wolframite indium tantalate (geometry optimized with r2SCAN) was studied in G0W0 from PBE, where its calculated E_g equals 5.4 eV.
Within revPBE+D3, orthorhombic iodine is found to have an average volume per atom of 39 Å³ per atom. As measured, it has a volume of 41.15 Å³/atom (100 K, diffraction).
FePS₃ (iron phosphorus trisulfide) (space group No. 12) was studied in AM05 (remark: it relaxed far from the starting structure; without LO-TO splitting), where its maximum zone-center phonon frequency (no LO-TO splitting) equals 559 1/cm. In experiments on it, the highest zone-centre phonon is 579 cm⁻¹ (single crystal, 295 K, Raman).
VLaI₅O₁₆ (space group No. 14) was studied in B3LYP, where its average volume per atom equals 17 Å³ per atom. Experimentally, VLaI5O16 (P21/c) has a volume of 15.52 Å³/atom (293 K, diffraction).
yttrium orthoaluminate perovskite was studied in PBE, where its average volume per atom equals 10 Å³ per atom. When YAlO3 (P63/mmc) is measured, the volume is 12.34 Å³/atom (diffraction).
Within r2SCAN, Mn₂Sc Laves phase is found to have an average volume per atom of 17 Å³ per atom.
Within r2SCANh, fergusonite lanthanum niobate is found to have a ΔE_f of -3.5 eV/atom.
greenockite (cadmium sulfide) was studied in LDA, where its elastic stiffness coefficient c33 equals 104 GPa, its elastic stiffness coefficient c44 equals 15.8 GPa and its elastic stiffness coefficient c66 equals 17.7 GPa. Measurements on it find a C33 of 93.8 GPa, a C44 of 15 GPa (wurtzite, 300 K) and a C66 of 16.3 GPa.
Within LAK, AlB2-type manganese diboride (space group No. 191) is found to have a spin contribution to the Mn magnetic moment of 3.22 μ_B. Experiment gives MnB2 (P6/mmm) an ordered moment of 2.6 μB (powder, for Mn, neutron diffraction).
Ca₂CuO₃ (dicalcium cuprate) (space group No. 71) was studied in RPBE, where its ΔE_f equals -2.0 eV/atom.
Within vdW-DF3-opt2, antifluorite potassium telluride is found to have an average volume per atom of 44 Å³ per atom. Experimentally, it has a volume of 45.15 Å³/atom (diffraction).
CoBaF₄ (space group No. 36) was studied in r2SCAN+rVV10, where its crystal cohesive energy equals 5.06 eV/atom.
TlGaTe₂ (thallium gallium telluride) (space group No. 140) was studied in r2SCAN+D4, where its ΔE_f equals -0.4 eV/atom.
P₂Se₅ (phosphorus pentaselenide) (space group No. 14) was studied in LDA, where its calculated E_g equals 0.8 eV.
Within optB86b-vdW, α-magnesium is found to have an elastic stiffness coefficient c33 of 62.0 GPa, an elastic stiffness coefficient c44 of 17.4 GPa and an elastic stiffness coefficient c66 of 16.8 GPa. In experiments on it, the C33 is 61.7 GPa (experimental value quoted from the AIP Handbook), the C44 is 16 GPa (hexagonal, single crystal) and the C66 is 16.9 GPa (hexagonal, single crystal, 298 K).
Within r2SCAN+D3, Bi₂Rb (space group No. 227) is found to have an average volume per atom of 36 Å³ per atom.